CaHfSi2O7 in C2 by r2SCAN meta-GGA => mean atomic volume 12.3 Å³ per atom
LiSr2Ni16 in R3m by r2SCAN meta-GGA => mean atomic volume 12.9 Å³ per atom
Sc3MgIn4 in I4/mmm by r2SCAN meta-GGA => mean atomic volume 22.1 Å³ per atom
KGdThTe6 in Amm2 by r2SCAN meta-GGA => mean atomic volume 37.0 Å³ per atom
Er2MgGa2 in P4/mbm by r2SCAN meta-GGA => mean atomic volume 22.5 Å³ per atom
Sc3Te4 in R3m by r2SCAN+rVV10 => mean atomic volume 28.7 Å³ per atom
Ca3AsCl3 in Pm-3m by r2SCAN meta-GGA => mean atomic volume 27.1 Å³ per atom
Ti6Ga2H in P-3m1 by r2SCAN meta-GGA => mean atomic volume 14.5 Å³ per atom
CuSn2Sb3 in Cc by r2SCAN meta-GGA => mean atomic volume 31.7 Å³ per atom
Ti3MoN4 in Pm-3m by r2SCAN meta-GGA => mean atomic volume 9.6 Å³ per atom
Zr2Se in P63/mmc by r2SCAN meta-GGA => mean atomic volume 21.9 Å³ per atom; vs measured: Zr2Se (Pnnm): volume 19.91 Å³/atom (diffraction)
Y4Rh9Si5 in R-3m by r2SCAN meta-GGA => mean atomic volume 16.3 Å³ per atom